{"compound": "Cd5S4Se", "space_group": "I4/mmm", "method": "DFT (LDA)", "a [Å]": 3.823, "cell length c [Å]": 27.02, "crystal density [g/cm^3]": 6.470, "avg. NN distance rNN [Å]": 2.663}
{"compound": "GeSb2Te4 (GST124)", "space_group": "R3m, no. 160", "method": "rev-vdW-DF2", "a [Å]": 4.287, "cell length c [Å]": 41.14, "crystal density [g/cm^3]": 6.289, "avg. NN distance rNN [Å]": 2.994, "expt.": "GeSb2Te4 (stable, layered, R-3m): density = 6.467 g/cm³ (calculated from lattice parameters)"}
{"compound": "rutile nickel fluoride", "space_group": "P4_2/mnm, no. 136", "system": "biaxial ε∥ = +2%, (001) plane", "method": "DFT-PBEsol", "remark": "doubtful", "a [Å]": 4.658, "cell length c [Å]": 2.997, "crystal density [g/cm^3]": 4.939, "avg. NN distance rNN [Å]": 1.987, "minimum first-shell distance around Ni [Å]": 1.987, "maximum distance from Ni to its first-shell neighbors [Å]": 1.988, "expt.": "unstrained NiF2 (P42/mnm): density = 4.72 g/cm³ (pycnometry in benzene); unstrained NiF2 (rutile, P42/mnm): a = 4.65, c = 3.083 Å"}
{"compound": "GeBi3SbTe7", "space_group": "P3m1, no. 156", "system": "uniaxial strain ∥ [11-20]: +1.2%", "method": "rev-vdW-DF2", "a [Å]": 4.372, "cell length c [Å]": 23.78, "crystal density [g/cm^3]": 7.181, "avg. NN distance rNN [Å]": 3.071, "minimum first-shell distance around Bi [Å]": 3.077, "maximum distance from Bi to its first-shell neighbors [Å]": 3.277}
{"compound": "Ti2CN", "space_group": "Pmmn, no. 59", "system": "uniaxial strain ∥ [100]: +0.8%", "method": "DFT-PBEsol", "a [Å]": 3.028, "unit-cell edge length b [Å]": 4.239, "cell length c [Å]": 6.010, "crystal density [g/cm^3]": 5.242, "avg. NN distance rNN [Å]": 2.115, "minimum first-shell distance around N [Å]": 2.120}
{"compound": "Cd5HgSTe5", "space_group": "Cm, no. 8", "method": "DFT-PBEsol", "a [Å]": 16.73, "unit-cell edge length b [Å]": 4.516, "cell length c [Å]": 10.74, "crystal density [g/cm^3]": 6.090, "avg. NN distance rNN [Å]": 2.719, "angle β between the conventional lattice vectors a and c [degrees]": 105.6}
{"compound": "InBSb2", "space_group": "P3m1, no. 156", "system": "biaxial ε∥ = -1.6%, (11-20) plane", "method": "DFT-PBEsol", "a [Å]": 4.019, "cell length c [Å]": 7.028, "crystal density [g/cm^3]": 6.126, "avg. NN distance rNN [Å]": 2.412, "minimum first-shell distance around In [Å]": 2.706, "maximum distance from In to its first-shell neighbors [Å]": 2.766}
{"compound": "GeSiO4", "space_group": "P6_3, no. 173", "system": "uniaxial strain ∥ [0001]: -1.5%", "method": "DFT-PBEsol", "a [Å]": 5.105, "cell length c [Å]": 8.773, "crystal density [g/cm^3]": 2.763, "avg. NN distance rNN [Å]": 1.633, "minimum first-shell distance around Ge [Å]": 1.715, "maximum distance from Ge to its first-shell neighbors [Å]": 1.738}
{"compound": "CuCd4P3", "space_group": "P-6m2, no. 187", "system": "at 1 GPa", "method": "DFT-r2SCAN", "a [Å]": 4.618, "cell length c [Å]": 8.721, "crystal density [g/cm^3]": 6.249, "avg. NN distance rNN [Å]": 2.611, "average distance from the Cd site to its first coordination shell [Å]": 2.931}
{"compound": "SnSiO4", "space_group": "Cmmm, no. 65", "method": "DFT (LDA)", "a [Å]": 6.231, "unit-cell edge length b [Å]": 6.385, "cell length c [Å]": 2.941, "crystal density [g/cm^3]": 5.984, "avg. NN distance rNN [Å]": 1.827}
{"compound": "MoReP2Cl2", "space_group": "P-6m2, no. 187", "system": "at 4 GPa", "method": "PBE+D3(BJ)", "a [Å]": 2.956, "cell length c [Å]": 12.38, "crystal density [g/cm^3]": 7.354, "avg. NN distance rNN [Å]": 2.484, "minimum first-shell distance around P [Å]": 2.446, "maximum distance from P to its first-shell neighbors [Å]": 2.446}
{"compound": "WTiO4", "space_group": "Cmmm, no. 65", "method": "DFT-PBE", "a [Å]": 6.685, "unit-cell edge length b [Å]": 6.925, "cell length c [Å]": 2.875, "crystal density [g/cm^3]": 7.378, "avg. NN distance rNN [Å]": 1.992, "minimum first-shell distance around O [Å]": 1.974}
{"compound": "SnZnO2", "space_group": "Pm, no. 6", "system": "at 2 GPa", "method": "PBE+D3(BJ)", "a [Å]": 4.716, "unit-cell edge length b [Å]": 3.323, "cell length c [Å]": 11.00, "crystal density [g/cm^3]": 6.258, "avg. NN distance rNN [Å]": 2.066, "minimum first-shell distance around Zn [Å]": 2.001}
{"compound": "Ge3Si7", "space_group": "Cm", "system": "-1% biaxial strain in the (100) plane", "method": "DFT-PBE", "a [Å]": 13.03, "unit-cell edge length b [Å]": 3.889, "cell length c [Å]": 9.526, "crystal density [g/cm^3]": 3.260, "avg. NN distance rNN [Å]": 2.375, "minimum first-shell distance around Ge [Å]": 2.402}
{"compound": "Ge2Bi3SbTe8", "system": "2D slab", "method": "DFT-PBEsol", "a [Å]": 4.272, "unit-cell edge length b [Å]": 7.412, "avg. NN distance rNN [Å]": 2.981, "height difference Δz between the highest and lowest atoms [Å]": 10.91, "minimum first-shell distance around Bi [Å]": 3.023, "maximum distance from Bi to its first-shell neighbors [Å]": 3.244}
{"compound": "SrMn12Fe", "space_group": "Fm-3c", "method": "DFT-PBE", "a [Å]": 11.19}
{"compound": "Pb2ZrTiO6", "space_group": "Amm2", "system": "-0.75% biaxial strain in the (001) plane", "method": "DFT-PBE", "a [Å]": 3.983, "unit-cell edge length b [Å]": 7.946, "crystal density [g/cm^3]": 7.393, "avg. NN distance rNN [Å]": 2.031, "minimum first-shell distance around Pb [Å]": 2.449, "maximum distance from Pb to its first-shell neighbors [Å]": 3.018}
{"compound": "4H-Ag", "space_group": "P63/mmc", "method": "DFT-PBEsol", "a [Å]": 2.871, "cell length c [Å]": 9.337, "crystal density [g/cm^3]": 10.75, "avg. NN distance rNN [Å]": 2.863, "minimum first-shell distance around Ag [Å]": 2.863, "maximum distance from Ag to its first-shell neighbors [Å]": 2.871, "expt.": "a = 2.886, c = 10 Å (diffraction); Ag (cubic close-packed, Fm-3m): density = 10.5 g/cm³"}
{"compound": "Co2PAs", "space_group": "Pmc2_1, no. 26", "method": "DFT-PBEsol", "a [Å]": 3.336, "unit-cell edge length b [Å]": 5.645, "cell length c [Å]": 5.132, "crystal density [g/cm^3]": 7.690, "avg. NN distance rNN [Å]": 2.227, "minimum first-shell distance around As [Å]": 2.284}
{"compound": "TaVO5", "space_group": "P2/m, no. 10", "method": "DFT-PBEsol", "a [Å]": 3.823, "unit-cell edge length b [Å]": 3.659, "cell length c [Å]": 12.51, "crystal density [g/cm^3]": 5.931, "avg. NN distance rNN [Å]": 1.825, "angle β between the conventional lattice vectors a and c [degrees]": 93.60}
{"compound": "Ca2SrP2O8", "space_group": "R-3m", "system": "+3.6% uniaxial strain along [0001]", "method": "DFT-r2SCAN", "a [Å]": 5.238, "cell length c [Å]": 19.74, "crystal density [g/cm^3]": 3.800, "avg. NN distance rNN [Å]": 1.756, "minimum first-shell distance around O [Å]": 1.539, "maximum distance from O to its first-shell neighbors [Å]": 1.543}
{"compound": "BaCuPbO4", "space_group": "I4mm, no. 107", "method": "DFT-PBEsol", "a [Å]": 3.907, "cell length c [Å]": 12.56, "crystal density [g/cm^3]": 8.178, "avg. NN distance rNN [Å]": 2.104, "minimum first-shell distance around Ba [Å]": 2.535, "maximum distance from Ba to its first-shell neighbors [Å]": 2.781}
{"compound": "Hf3Ta2Se8Te2", "space_group": "P3m1, no. 156", "system": "at 0.5 GPa", "method": "r2SCAN+D3(BJ)", "a [Å]": 3.665, "cell length c [Å]": 31.48, "crystal density [g/cm^3]": 8.090, "avg. NN distance rNN [Å]": 2.658, "minimum first-shell distance around Ta [Å]": 2.624, "maximum distance from Ta to its first-shell neighbors [Å]": 2.625}
{"compound": "GaAl2AsSb2", "space_group": "Imm2, no. 44", "system": "at 1.5 GPa", "method": "DFT-PBEsol", "a [Å]": 4.211, "unit-cell edge length b [Å]": 12.61, "cell length c [Å]": 5.935, "crystal density [g/cm^3]": 4.658, "avg. NN distance rNN [Å]": 2.511, "minimum first-shell distance around As [Å]": 2.444}
{"compound": "ScVAs3I3", "space_group": "Pm, no. 6", "system": "biaxial ε∥ = -2.4%, (001) plane", "method": "PBE+D3(BJ)", "a [Å]": 5.472, "unit-cell edge length b [Å]": 3.642, "cell length c [Å]": 11.11, "crystal density [g/cm^3]": 5.409, "avg. NN distance rNN [Å]": 2.621, "minimum first-shell distance around V [Å]": 2.576}
{"compound": "huntite-type YFe3B4O12", "space_group": "R32, no. 155", "method": "PBE+U", "a [Å]": 9.624, "cell length c [Å]": 7.657}
{"compound": "FePSe3", "space_group": "R-3, no. 148", "system": "at 3 GPa", "method": "PBE+D3(BJ)", "remark": "doubtful", "a [Å]": 6.164, "cell length c [Å]": 15.94, "crystal density [g/cm^3]": 6.150, "avg. NN distance rNN [Å]": 2.307, "minimum first-shell distance around Fe [Å]": 2.357, "maximum distance from Fe to its first-shell neighbors [Å]": 2.374}
{"compound": "Hf2ZrTiO8", "space_group": "P-42m, no. 111", "method": "DFT (LDA)", "a [Å]": 4.986, "cell length c [Å]": 5.000, "crystal density [g/cm^3]": 8.337, "avg. NN distance rNN [Å]": 1.977, "minimum first-shell distance around Ti [Å]": 1.852, "maximum distance from Ti to its first-shell neighbors [Å]": 1.852}
{"compound": "ScTaO4", "space_group": "Pnc2", "system": "+1.6% uniaxial strain along [001]", "method": "DFT-PBEsol", "a [Å]": 5.119, "unit-cell edge length b [Å]": 4.731, "cell length c [Å]": 5.756, "crystal density [g/cm^3]": 6.907, "avg. NN distance rNN [Å]": 1.949, "minimum first-shell distance around O [Å]": 1.913}
{"compound": "tetragonal perovskite barium titanate", "system": "uniaxial strain ∥ [001]: +0.5%", "method": "DFT-PBEsol", "a [Å]": 3.963, "cell length c [Å]": 4.090, "crystal density [g/cm^3]": 6.027, "avg. NN distance rNN [Å]": 2.087, "minimum first-shell distance around Ba [Å]": 2.789, "maximum distance from Ba to its first-shell neighbors [Å]": 2.907, "expt.": "unstrained BaTiO3 (tetragonal, P4mm): a = 3.995, c = 4.034 Å (298 K), density = 6000 kg/m³"}
{"compound": "Ta4Co6RhCu", "space_group": "Cm, no. 8", "system": "biaxial ε∥ = -0.8%, (100) plane", "method": "DFT-PBEsol", "a [Å]": 8.426, "unit-cell edge length b [Å]": 4.723, "cell length c [Å]": 7.603, "crystal density [g/cm^3]": 13.65, "avg. NN distance rNN [Å]": 2.458, "minimum first-shell distance around Co [Å]": 2.314}
{"compound": "W2Mo2Ru3Rh", "space_group": "Pm, no. 6", "method": "DFT-r2SCAN", "a [Å]": 6.530, "unit-cell edge length b [Å]": 2.762, "cell length c [Å]": 6.532, "crystal density [g/cm^3]": 13.65, "avg. NN distance rNN [Å]": 2.726, "angle β between the conventional lattice vectors a and c [degrees]": 94.37}